Ba4SnGe3O12 (space group P1)
functional: r2SCAN+D3(BJ)-ATM
remark: doubtful: it includes the strain energy of another functional's geometry
formation energy per atom: -2.45 eV atom⁻¹

PdMg2 (space group I4/mmm)
functional: optB86b-vdW
density of states N(E) averaged over approximately EF ± 0.2 eV: 0.370 states/eV per atom
average vF: 8.723 10⁵ m/s

Cu4AgCa (space group F-43m)
functional: hybrid DFT (HSE06)
computed Eg: 0.00 eV

RaAuSeF (space group P4/nmm), -0.5% biaxial strain in the (110) plane
functional: DFT (PBEsol)
V/N: 22.4 Å³/atom

MgPb2SnTeS3 (space group Pm)
functional: DFT (r2SCAN)
hole eff. mass (directional harmonic avg.): 0.204 mₑ
maximum zone-centre vibrational frequency of the computational cell: 267.7 1/cm
energy of mixing ΔE_mix (reference states: MgPb2SnTe4 and MgPb2SnS4, both in space group P2/m): 18.88 meV per atom

Hf2TiCoV4Ge4 (space group Amm2), at 5 GPa
functional: DFT (PBEsol)
lowest optical phonon frequency at Γ (imaginary shown as negative): -60.15 1/cm

Zn4PdCu2 (space group I4/mmm), on the lattice of Ir2PdZn4
functional: DFT (PBEsol)
density of states N(E) averaged over approximately EF ± 0.2 eV: 0.373 states/eV per atom

AcCsSeTe (space group R3m), -1.6% uniaxial strain along [0001]
functional: DSH
computed min. direct gap: 3.746 eV

SnCu2BeTe4 (space group I-4), -2.4% uniaxial strain along [100]
functional: DFT (PBEsol)
remark: without LO-TO splitting
highest-frequency Γ mode without LO–TO splitting: 443 1/cm

La2PtAl3 (space group R-3m)
functional: HSEsol
V/N: 20.7 Å³/atom

ZnHg2CdS4 (space group Amm2)
functional: Stillinger-Weber (force field)
Debye temperature from elastic constants: 243.4 K

Ni2NbTa (space group P4/mmm)
functional: DFT (PBEsol)
resistivity ρ at 300 K: 15.7 μΩ·cm

beta-GaSe (space group P63/mmc), -0.75% uniaxial strain along [1-100]
functional: PET-OMat-S+D3(BJ) (machine-learned potential)
E_strain: 0.344 meV per atom
stress along the uniaxial loading direction (positive for tension): -0.610 GPa

ε1-Cu3Ge (space group Pmmn), +1.5% biaxial strain in the (001) plane, other dimensions held
functional: hybrid DFT (HSE06)
computed Eg: 0.00 eV

bcc Mo, -0.8% biaxial strain in the (110) plane
functional: MEAM (force field)
V/N: 15.4 Å³/atom
measured: unstrained Mo (Im-3m): volume = 15.57 Å³/atom (diffraction)

alpha-quartz GeO2, -0.8% uniaxial strain along [1-100]
functional: DFT (PBEsol)
computed Eg: 3.36 eV
measured: unstrained GeO2 (hexagonal, quartz type, P3121): band gap = 6.6 eV

Mo2Ti3Mn (space group R-3m), on the lattice of Ta2Ti3Mn
functional: hybrid DFT (HSE06)
lowest optical phonon frequency at Γ (imaginary shown as negative): 47.05 1/cm

Sn2ZnZr (space group P4/mmm)
functional: DFT (PBEsol)
single-crystal elastic constant C13: 76.99 GPa
single-crystal elastic constant C33: 121.4 GPa
single-crystal elastic constant C44: 39.90 GPa
Poisson's ratio (Hill): 0.396

La2SSe2 (space group Immm)
functional: DFT (PBEsol)
low-frequency dielectric constant: 15.7

cubic BaF2 (space group Fm-3m), started as fluorite
functional: SCAN0
computed Eg: 9.76 eV
measured: band gap = 10.5 eV

Mg3CdSTe3 (space group R3m)
functional: DFT (r2SCAN)
remark: doubtful
hole eff. mass (directional harmonic avg.): 0.438 mₑ

SnPdYLi (space group F-43m)
functional: DFT-LDA
effective mass of electrons: 0.63 mₑ

1T-PdSe2 (space group P-3m1), at 2 GPa
functional: optPBE-vdW
remark: without LO-TO splitting
highest-frequency Γ mode without LO–TO splitting: 216 1/cm
measured: PdSe2 (orthorhombic puckered pentagonal layered, Pbca) at ambient pressure: highest zone-centre phonon = 271.5 cm⁻¹ (300 K, Raman)

TlCdFBr2 (space group P21/m)
functional: r2SCAN+rVV10
lowest optical phonon frequency at Γ (imaginary shown as negative): 36.06 1/cm

GaZnY2 (space group Amm2)
functional: DFT (PBEsol)
lowest optical phonon frequency at Γ (imaginary shown as negative): 108.0 1/cm

AuPdPt2Sr8 (space group P-1)
functional: DFT (r2SCAN)
K0: 18 GPa

ZnRhRuZr (space group Pmmm)
functional: hybrid DFT (HSE06)
lowest optical phonon frequency at Γ (imaginary shown as negative): 130.6 1/cm

GePb10C (space group P3m1)
functional: DFT (PBEsol)
remark: without LO-TO splitting
highest-frequency Γ mode without LO–TO splitting: 449 1/cm

AlTeS (space group Cmcm), at 4.5 GPa
functional: DFT (PBEsol)
cell length a: 3.593 Å
b lattice parameter: 13.18 Å
length of lattice vector c: 5.285 Å
D_calc: 4.956 g/cm³
mean nearest-neighbour (NN) spacing: 2.485 Å
average Al-site bond length (6 nearest neighbors): 2.580 Å

MnNb3Ta2 (space group R-3m)
functional: MACE-MPA-0 (machine-learned potential)
formation energy per atom: 0.09 eV atom⁻¹

ZnNiPt2 (space group Cmmm)
functional: DFT (PBEsol)
computed Eg: 0.00 eV

Al3GaN3P (space group Amm2)
functional: DFT-LDA
V/N: 12.5 Å³/atom